{"compound": "Zn4InHg3Al4", "space_group": "I4mm", "method": "GGA-PBEsol", "shear modulus (Hill average) [GPa]": 13.08, "Young's modulus (Hill average) [GPa]": 36.82, "energy of mixing from ZnInAl and ZnHgAl in the P4/nmm structure [meV/atom]": 3.524, "Poisson's ratio (Hill average)": 0.407, "longitudinal speed of sound in a polycrystal [km/s]": 3.202, "transverse speed of sound in a polycrystal [km/s]": 1.268}
{"compound": "BiIZn", "space_group": "Cmcm", "system": "-1.6% uniaxial strain along [001]", "method": "r2SCAN+D3(BJ)-ATM", "energy relative to the unstrained cell [meV/atom]": 1.179, "uniaxial stress, positive in tension [GPa]": -0.669}
{"compound": "Sc2In3AlN6", "space_group": "Cmmm", "method": "GGA-PBEsol", "calculated band gap [eV]": 0.74}
{"compound": "strontium indate (SrIn2O4)", "space_group": "Pnma", "method": "GGA-PBEsol", "static permittivity": 14.6, "experiment": "static permittivity = 11.2 (polycrystal, infrared reflectivity)"}
{"compound": "AlAgSeS", "space_group": "P3m1", "method": "LDA", "volume [Å³ per atom]": 18.9}
{"compound": "KPRb2", "space_group": "Fm-3m", "method": "MN15", "calculated smallest direct gap [eV]": 2.140}
{"compound": "FeNi5", "space_group": "P-62m", "method": "r²SCAN", "density of states within about 0.2 eV of the Fermi level [states/eV per atom]": 0.914, "spin polarisation near the Fermi level [%]": -68.93, "largest spin moment on one atom [μB]": 3.133}
{"compound": "Ni3O6Pt", "space_group": "R3", "system": "+2% biaxial strain in the (0001) plane", "method": "r2SCAN+rVV10", "calculated smallest direct gap [eV]": 0.675}
{"compound": "GeMoO2", "space_group": "R-3m", "system": "-3% uniaxial strain along [11-20]", "method": "HSE06", "calculated band gap [eV]": 0.00}
{"compound": "Au2S4SiZn", "space_group": "Pmn21", "method": "HSE06", "remark": "without LO-TO splitting", "top optical phonon [cm⁻¹]": 524}
{"compound": "InMnRh2", "space_group": "R-3m", "method": "WC", "net moment [μB per atom]": 0.00}
{"compound": "TaNbWRu", "space_group": "P4mm", "method": "WC", "density of states within about 0.2 eV of the Fermi level [states/eV per atom]": 0.481, "mean Fermi velocity [10⁵ m/s]": 3.662}
{"compound": "B3 beryllium sulphide", "system": "-1% uniaxial strain along [001]", "method": "r²SCAN", "volume [Å³ per atom]": 14.4}
{"compound": "ordered Zr0.5Ti0.5Ni3", "space_group": "Cmmm", "method": "SevenNet-0 (machine-learned potential)", "energy of formation [eV per atom]": -0.43}
{"compound": "Fe2Co3Pt", "space_group": "P4mm", "method": "HSE06", "remark": "doubtful: the cell isn't fully relaxed", "energy of formation [eV per atom]": -0.30}
{"compound": "rubidium iodide (RbI)", "space_group": "P63/mmc", "method": "HSE06", "calculated smallest direct gap [eV]": 4.854, "experiment": "RbI (rocksalt, Fm-3m): band gap = 6.1 eV"}
{"compound": "barium orthosilicate (Ba2SiO4)", "space_group": "I4/mmm", "method": "GGA-PBEsol", "volume [Å³ per atom]": 13.8, "experiment": "Ba2SiO4 (Pnma): volume = 15.84 Å³/atom (diffraction)"}
{"compound": "Co3NPt", "space_group": "Pm-3m", "system": "+2% biaxial strain in the (001) plane, other dimensions held", "method": "LDA", "density of states within about 0.2 eV of the Fermi level [states/eV per atom]": 1.092, "spin polarisation near the Fermi level [%]": -73.51, "largest spin moment on one atom [μB]": 1.526}
{"compound": "HSi", "space_group": "P-3m1", "method": "r2SCAN+rVV10", "volume [Å³ per atom]": 16.0, "experiment": "volume = 17.15 Å³/atom (diffraction)"}
{"compound": "cotunnite-type barium fluoride", "method": "HSE06", "calculated smallest direct gap [eV]": 9.147, "experiment": "BaF2 (Fm-3m): smallest direct gap = 11.0 eV (far-UV reflectance)"}
{"compound": "NiRhSr", "space_group": "Imma", "method": "AM05", "calculated band gap [eV]": 0.00}
{"compound": "Br3ClGeK2", "space_group": "Immm", "method": "MACE-MPA-0 (machine-learned potential)", "lowest optical phonon at the zone centre (negative if imaginary) [cm⁻¹]": -102.8}
{"compound": "Br6LiRu", "space_group": "R-3", "method": "HSE06", "remark": "not the ground state", "shear modulus (Hill average) [GPa]": 6.34, "Young's modulus (Hill average) [GPa]": 16.40, "elastic constant C11 [GPa]": 21.28, "elastic constant C12 [GPa]": 7.28, "elastic constant C13 [GPa]": 8.41, "elastic constant C33 [GPa]": 29.71}
{"compound": "Al2GaNP2", "space_group": "Cm", "method": "GGA-PBEsol", "hole mass (harmonic mean over directions) [m_e]": 0.469, "shear modulus (Hill average) [GPa]": 59.80, "Young's modulus (Hill average) [GPa]": 151.8, "Poisson's ratio (Hill average)": 0.269, "Vickers hardness (empirical estimate) [GPa]": 9.030}
{"compound": "AsFe5", "space_group": "Cmmm", "method": "PBEsol+DMFT", "largest lasting moment of a d shell in the paramagnet [μB]": 2.040, "largest instantaneous moment of a d shell [μB]": 2.443}
{"compound": "Ag2MgSe4Zr", "space_group": "I-42m", "method": "HSE06", "remark": "without LO-TO splitting", "top optical phonon [cm⁻¹]": 267}
{"compound": "Co4Cr3Ge2", "space_group": "P-3m1", "method": "GGA-PBEsol", "bulk modulus [GPa]": 232}
{"compound": "Cl4Fr2Ge", "space_group": "I4/mmm", "method": "GGA-PBEsol", "hole mass (harmonic mean over directions) [m_e]": 0.210, "shear modulus (Hill average) [GPa]": 8.53, "Young's modulus (Hill average) [GPa]": 22.47, "elastic constant C11 [GPa]": 44.91, "elastic constant C12 [GPa]": 8.84}
{"compound": "ordered In0.75Ga0.25N", "space_group": "P-43m", "method": "LDA", "volume [Å³ per atom]": 14.0}
{"compound": "CsCu2O4Rb3", "space_group": "Amm2", "method": "HSE06", "energy of formation [eV per atom]": -0.95}
{"compound": "BiMn2S", "space_group": "C2/m", "method": "PBEsol+DMFT", "calculated band gap [eV]": 0.00}
{"compound": "CuMg2Ni", "space_group": "P4/mmm", "method": "LDA", "density of states within about 0.2 eV of the Fermi level [states/eV per atom]": 0.457, "mean Fermi velocity [10⁵ m/s]": 6.436}